Calculated properties

DFT (PBEsol) gives Ca3Cu2O4Cl2 (I4/mmm) (-1% biaxial strain in the (001) plane) (remark: doubtful) an average DOS within approximately ±0.4 eV of the Fermi level of 0.142 states/eV per atom.
DFT (PBEsol) predicts that Sn2Si3 (R3m) has a formation enthalpy of 0.2 eV atom⁻¹.
DFT (PBEsol) predicts that Co3Pd3In2Sn2 (Pmm2, orthorhombic) has a net magnetic moment μ of 0.3 μB/atom.
DFT (PBEsol) predicts that BaSnO2S (P4/mmm, tetragonal) has a cell volume per atom of 18 Å³ per atom.
DFT (PBE) predicts that Al2PAs (P-4m2, tetragonal) has a lowest zone-center optical phonon frequency (negative if imaginary) of 120.4 1/cm.
DFT (PBEsol) predicts that c-sodium thiophosphate has a theoretical VBM–CBM gap of 2.1 eV. In experiments on Na3PS4 (P-421c), the band gap is 4.05 eV (powder, UV-vis diffuse reflectance).
DFT (PBEsol) predicts that bct tin (I4/mmm, tetragonal) has a ρ_calc of 7.532 g/cc, a nearest-neighbor distance averaged over all atoms of 3.253 angstrom, a lattice parameter along the a axis of 3.917 angstrom, a lattice parameter c of 3.412 angstrom and an average Sn-site bond length (14 nearest neighbors) of 3.465 angstrom. Measurements on it find a = 3.182, c = 5.831 Å (diffraction). Measurements on Sn (white, I41/amd) find a density of 7.298 g/cm³ (293 K).
rVV10 predicts that Ti2CTe2 (I4/mmm, tetragonal) has a lowest zone-center optical phonon frequency (negative if imaginary) of 91.41 1/cm.
PBE+D3(BJ) gives SbVSe4 (P-6m2) (+2% biaxial strain in the (0001) plane) a net magnetic moment μ of 0.2 μB/atom.
rigid-ion Morse (force field) predicts that MgZnO2 (P3m1, trigonal) (-1% (0001) biaxial strain) has an energy difference ΔE with respect to the unstrained lattice of 1.203 meV atom⁻¹ and an average of the two in-plane principal stresses (tension taken as positive) of -1.663 GPa.
PBE+D2 gives Mo3VSe8 (Pmm2, orthorhombic) (under +4.5% shear between [001] and [010]) an average DOS within approximately ±0.4 eV of the Fermi level of 0.284 states/eV per atom.
DFT-LDA predicts that Mg2SnSiN4 (I-4) (-0.75% uniaxial strain along [100]) has a lowest zone-center optical phonon frequency (negative if imaginary) of 228.3 1/cm.